Crystal, Symmetry, System, measured, Theory, Remark, Result
V3Re5 intermetallic, "P4/mmm, no. 123", -, -, OFR2, -, density of states within about 0.2 eV of the Fermi energy 0.752 states/eV per atom
ordered Sn0.125Si0.875, "Cmm2, no. 35", -, -, PET-OMAD-S (machine-learned potential), -, VRH shear modulus G 33.49 GPa; VRH Young's modulus 87.23 GPa; Hill-averaged Poisson ratio 0.302; estimated Vickers hardness (empirical correlation) 5.058 GPa; polycrystalline longitudinal sound velocity 6.411 km s⁻¹; vt (polycrystal) 3.414 km s⁻¹
As4GeSiZn2, "I-4, no. 82", -, -, PET-OMAD-S+D3(BJ) (machine-learned potential), -, "lowest zone-center optical phonon frequency (negative if imaginary) 67.00 cm-1; isotropic average of the lattice thermal conductivity tensor at 300 K 17.86 W/m·K; phonon thermal conductivity κph in the plane normal to c at 300 K 18.50 W/m·K; lattice contribution to the c-axis thermal conductivity at 300 K 16.59 W/m·K; κl,avg (300 K, no isotope scattering) 18.42 W/m·K"
ScCuIn intermetallic, "P63/mmc, no. 194", -, -, SevenNet-l3i5 (machine-learned potential), without LO-TO splitting, maximum zone-center phonon frequency (no LO-TO splitting) 250 cm-1
Hf2ScCu3Al6 intermetallic, "C2/m, no. 12", -, -, PET-MAD-S 1.6 (machine-learned potential), -, vt (polycrystal) 3.264 km s⁻¹; ΘD (elastic) 428.9 K
molybdenum tungsten hydride (Mo5WH6), "P-62m, no. 189", -, -, MACE-MPA-0 (machine-learned potential), -, B0 311 GPa
Ga2PoS4, "I4/m, no. 87", +2.4% isotropic strain within the (001) plane, -, PBEsol, without LO-TO splitting, maximum zone-center phonon frequency (no LO-TO splitting) 392 cm-1
VRh2Pt intermetallic, "P4/mmm, no. 123", -, -, r2SCAN, -, formation energy from the elements -0.47 eV per atom
W2Cr3Mo intermetallic, "Amm2, no. 38", -, -, r²SCAN+rVV10, -, calculated Eg 0.00 eV
strontium yttrium scandium telluride (SrYScTe4), "P2/m, no. 10", +0.8% isotropic strain within the (001) plane, -, PET-OMAD-S (machine-learned potential), -, average volume per atom 34.8 A^3/atom
yttrium aluminum nitride (Y2AlN), "C2/m, no. 12", -, -, r2SCAN, -, average volume per atom 20.2 A^3/atom
strontium nickel tin silicide (SrNiSn2Si), "I4mm, no. 107", -, -, HSE12s, -, lowest zone-center optical phonon frequency (negative if imaginary) 100.5 cm-1
cesium rubidium yttrium oxide (CsRbY2O4), "P-6m2, no. 187", in the CsRbLa2O4 lattice, -, N12, -, ε∞ (isotropic average) 3.760; n∞ (orientational average) 1.939; refractive index difference ne − no -0.109
cadmium zinc tungsten oxide (CdZn3W4O16), "P2, no. 3", -, -, PBEsol, without LO-TO splitting, maximum zone-center phonon frequency (no LO-TO splitting) 879 cm-1
Al (aluminium), "Fm-3m, no. 225", -, "plasma energy = 14.76 eV (Drude parameter), product of resistivity and mean free path = 7.6 10⁻¹⁶ Ω m² (single crystal, by Fuchs' model, residual resistivity against thickness)", PBEsol+D3, -, density of states within about 0.2 eV of the Fermi energy 0.379 states/eV per atom; average band velocity magnitude at EF 14.87 10⁵ m/s; direction-averaged ωp 12.40 eV; ρ0λ averaged over transport directions 5.048 10⁻¹⁶ Ω m²
TiCoAgCu intermetallic, "P4mm, no. 99", pressurized to 2 GPa, -, r2SCAN, -, average volume per atom 13.6 A^3/atom
SrPt2Al intermetallic, "R-3m, no. 166", -, -, PET-MAD-S 1.6 (machine-learned potential), -, B0 76 GPa
TaNbWRu intermetallic, "P4mm, no. 99", -, -, PBEsol, -, calculated Eg 0.00 eV
stannite Cu2SiTe4Zn, "I-42m, no. 121", pressurized to 1.5 GPa, -, PBEsol, without LO-TO splitting, maximum zone-center phonon frequency (no LO-TO splitting) 355 cm-1
Mg3N2 (trimagnesium dinitride), "P63/mmc, no. 194", -, -, HSE06, -, average volume per atom 12.5 A^3/atom
GaAlPBi, P3m1, on the lattice of GaAlPSb, -, HSE06, -, calculated Eg 0.21 eV
CGe2Si5, "R3m, no. 160", -, -, optB86b-vdW, -, density of states within about 0.2 eV of the Fermi energy 0.083 states/eV per atom
rock-salt scandium mononitride, "Fm-3m, no. 225", "+3% equibiaxial strain in (110), other strain components zero", -, r2SCAN, -, lowest zone-center optical phonon frequency (negative if imaginary) 209.4 cm-1
AlBLi2Se4, "I-4, no. 82", -, -, PBEsol, -, ΘD (elastic) 286.6 K
YScSe2, P4/mmm, -, -, PBEsol, -, B0 88 GPa
CdCu2PbS2Se2, "C2, no. 5", -, -, r2SCAN, -, average volume per atom 23.7 A^3/atom
AgCNS, "R3m, no. 160", +0.5% axial strain in the [1-100] direction, -, DSH, -, calculated minimum vertical band gap 5.285 eV
Ga2Se3, I41md, -, "Ga2Se3 (β, Cc): band gap = 2.04 eV (77 K, indirect, electroabsorption)", LDA, -, calculated Eg 1.80 eV
AlCl4SeTa, "C2, no. 5", -, -, r2SCAN, -, hole eff. mass (directional harmonic avg.) 0.489 m0
AlS2Se2W, "Cmmm, no. 65", -, -, SOGGA, -, average volume per atom 19.9 A^3/atom
CsBr (caesium bromide), "P63/mmc, no. 194", starting from the P63/mmc structure, "CsBr (CsCl structure, Pm-3m): Debye temperature = 136.8 K (293 K, from elastic constants, Hill average of single-crystal constants); CsBr (CsCl type, Pm-3m): transverse speed of sound = 1.413 km/s (single crystal, 286 K, Hill average of single-crystal constants, ultrasonic pulse)", PBEsol, -, vt (polycrystal) 1.171 km s⁻¹; ΘD (elastic) 108.8 K
As3BGaIn, "Cm, no. 8", -, -, PET-MAD-S 1.6 (machine-learned potential), -, formation energy from the elements -0.16 eV per atom